rVV10 predicts that SiSI₂ (C2/m) has a density of 4.041 g/cm³, a mean distance to the nearest neighbour of 2.442 Å, a lattice constant a of 14.90 Å, a lattice constant b of 3.647 Å, a lattice constant c of 10.97 Å and a β of the conventional cell of 120.0 °.
PBE0 predicts that Ti₂N₂O (Cmc2₁) has a calculated band gap of 4.0 eV.
MS2 predicts that LuAlZrO₅ (Amm2) (at 6 GPa) has a hole mass (harmonic mean over directions) of 1.917 m_e.
bond-order (force field) gives cubic ZnTe (+1.6% biaxial strain in the (001) plane) a volume of 28 Å³ per atom. Experiment gives unstrained ZnTe (F-43m) a volume of 28.08 Å³/atom (diffraction).
SCAN gives Li2SrGa2 (I4/mmm) (+3% biaxial strain in the (001) plane) a density of states within about 0.2 eV of the Fermi level of 0.302 states/eV per atom, an energy relative to the unstrained cell of 6.560 meV/atom and a mean in-plane stress, positive in tension of 1.623 GPa.
PBE gives Ga₃Al₃AsP₅ (P1) (at 1.5 GPa) a mean electron effective mass of 0.44 electron masses.
r²SCAN+D3(BJ) predicts that Nb₅CN₄ (R3̄m) has a density of states within about 0.2 eV of the Fermi level of 0.396 states/eV per atom.
r2SCAN gives MgHfO₃ (R3̄) a calculated smallest direct gap of 5.648 eV.
PBEsol gives In₂GeSiO₇ (Cm) (+1% biaxial strain in the (010) plane) a lattice constant a of 6.655 Å, a lattice constant b of 8.665 Å, a lattice constant c of 4.894 Å, a density of 5.321 g/cm³, a mean distance to the nearest neighbour of 1.765 Å and a shortest distance from O to its first shell of neighbours of 1.616 Å.
PBEsol predicts that Hg₂STe (P3m1) (+2% uniaxial strain along [0001]) has a volume of 30 Å³ per atom.
PBEsol gives CoFe (Pm3̄m) (at 6 GPa) (remark: doubtful) a density of states within about 0.2 eV of the Fermi level of 0.699 states/eV per atom and a mean Fermi velocity of 3.462 10⁵ m/s.
AM05 predicts that SnSi₅Ge₆ (C2) (+1% uniaxial strain along [010]) has a hole mass (harmonic mean over directions) of 0.117 m_e, an energy relative to the unstrained cell of 0.688 meV/atom and a uniaxial stress, positive in tension of 1.001 GPa.
PET-OMat-S+D3(BJ) (machine-learned potential) gives HfSnS₄ (P3̄m1) (-0.5% uniaxial strain along [11-20]) a volume of 22 Å³ per atom.
PBE+D3(BJ) gives β-Si3N4 (P63/m) (+0.75% biaxial strain in the (11-20) plane) a volume of 11 Å³ per atom. Experiment gives unstrained Si3N4 (P63/m) a volume of 10.40 Å³/atom (295 K, diffraction).
PBE+D3(BJ) predicts that SnTe₅ (Cmcm) (remark: doubtful) has a density of states within about 0.4 eV of the Fermi level of 0.540 states/eV per atom.
PBEsol gives TiVO₄ (Pmc2₁) (+2% biaxial strain in the (001) plane) a net magnetic moment of 0.2 μB per atom.
PBEsol gives Eu₂GaAl₃ (R3̄m) (-0.75% biaxial strain in the (0001) plane) a volume of 20 Å³ per atom.
PBE predicts that a 2D sheet of VPBr (+1% biaxial strain in its plane) (remark: doubtful) has a net magnetic moment of 0.1 μB per atom.
r²SCAN+rVV10 predicts that a sheet of WSeTe (+2.4% biaxial strain in its plane) has an ionization potential of 5.1 eV.
PBE predicts that TiTaAl₆ (Cmmm) has a volume of 16 Å³ per atom.
LDA predicts that CoCuSn2 (P-6m2) (-3% uniaxial strain along [11-20], other dimensions held) has a calculated band gap of 0.0 eV.
PBE gives zinc-blende GaN (F-43m) (+1.5% uniaxial strain along [111]) an energy relative to the unstrained cell of 2.702 meV/atom and a uniaxial stress, positive in tension of 5.016 GPa.
PBE gives D019 Ti₃Al (-2.25% biaxial strain in the (0001) plane) (remark: without LO-TO splitting) a highest zone-center phonon frequency of 334 cm⁻¹.
GFN1-xTB (tight binding) predicts that W₂SSe₃ (P3m1) has a mean electron effective mass of 0.61 electron masses.